TaSi3C2Ge2 (P3m1, trigonal) | GFN1-xTB (tight binding) | density of states N(E) averaged over approximately E_F ± 0.2 eV: 0.497 states/eV per atom
zinc-blende SiGe | optB88-vdW | hole conductivity effective mass (directional harmonic mean): 0.139 m0 | Hill-averaged shear modulus G_H: 56.74 GPa | aggregate Young's modulus Y (VRH): 134.7 GPa | C11: 129.2 GPa | C12: 42.84 GPa
hexagonal diamond Si (P63/mmc), +2.4% uniaxial strain along [1-100] | modified Tersoff (force field) (remark: without LO-TO splitting) | highest optical phonon frequency at Γ: 618 cm^-1 [experimental value: unstrained Si (4-layer polytype, P63/mmc): highest zone-centre phonon = 516 cm⁻¹ (powder, Raman at room temperature)]
rutile TaO2 | PBEsol | atomic volume: 11.7 A^3/atom [experimental value: TaO2 (I41/a): volume = 11.31 Å³/atom (diffraction)]
Cr2WNbN2 (P4/nmm, tetragonal), under biaxial strain of -0.75% in the (100) plane | r2SCAN | density of states N(E) averaged over approximately E_F ± 0.4 eV: 0.379 states/eV per atom | E_strain: 2.128 meV/atom | average of the two in-plane principal stresses (tension taken as positive): -4.228 GPa
Li2Cr3OsO8 (R3m) | PBE+U | length of lattice vector a: 6.006 angstrom | c lattice constant: 14.69 angstrom
Hf3SrBa2O9 (P4/mmm, tetragonal) | PBE | lowest q = 0 optical phonon frequency ν_opt (minus sign if imaginary): 11.39 cm^-1
NiIrRu2 (P-6m2, hexagonal) | PBEsol (remark: without LO-TO splitting) | highest optical phonon frequency at Γ: 264 cm^-1